First-principles data

## 2H-vanadium(IV) telluride in P6$_{3}$/mmc
rVV10 results
ν$_{H}$: 0.272

## LaYCu2Si2 in P-3m1
BEEF-vdW results
enthalpy of formation: -0.65 eV/atom

## LaNi4In in Cmmm
PET-OMat-S (machine-learned potential) results
lowest Γ-point phonon frequency excluding acoustic modes (imaginary reported as negative): 85.76 cm-1

## cubic dimagnesium germanide, -1% [001] uniaxial strain
MN12-SX results
calculated minimum direct energy gap: 1.176 eV
median optical transition energy: 2.735 eV
experiment: unstrained Mg2Ge (antifluorite, Fm-3m): smallest direct gap = 1.64 eV (E0 transition at k = 0, tentative assignment, electroreflectance)

## C$_{4}$H$_{20}$Cl$_{6}$Ir$_{2}$O$_{6}$ in P-1, +1.5% [100] uniaxial strain
rVV10 results
volume per atom: 11.2 Å³/atom

## Al4 As4 Hg1 S1 in R3m
PET-OMAD-S (machine-learned potential) results
stiffness matrix element C44: 28.53 GPa
ν$_{H}$: 0.292
speed of sound (longitudinal, polycrystalline): 4.867 km/s
transverse wave speed c$_{T}$ in a polycrystalline solid: 2.638 km/s
Debye temperature from elastic constants: 307.1 K

## Pt4In3Tl in Fmmm
PBEsol results
K$_{0}$: 147 GPa

## Ni3 Sn1 in Fm-3m, at 16 GPa
optB88-vdW results
volume per atom: 12.0 Å³/atom
experiment: Ni3 Sn1 (Fm-3m) at ambient pressure: volume = 13.37 Å³/atom (diffraction)

## Co7 Cu5 in P3m1, at the lattice parameters of Rh$_{5}$Co$_{7}$
r²SCAN results
total magnetic moment per atom: 1.11 μB/atom

## L10 CoPt in P4/mmm, +3% biaxial strain in the (001) plane
MACE-MPA-0 (machine-learned potential) results
volume per atom: 13.8 Å³/atom
experiment: unstrained CoPt (P4/mmm): volume = 13.34 Å³/atom (diffraction)

## C$_{2}$H$_{8}$FN$_{4}$O$_{4}$P in Cc, uniaxial [001] strain of -2.4%, laterally clamped
DD-r2SCANH results
calculated minimum direct energy gap: 9.277 eV

## Y3FeMg5 in P-62m, on the lattice of Y3FeIn5
HISS results
D(E) averaged from about 0.2 eV below to about 0.2 eV above E$_{F}$: 0.687 states/eV per atom
spin polarisation near the Fermi level: -6.09 %
largest local spin magnetic moment μ$_{spin}$: 3.050 μ_B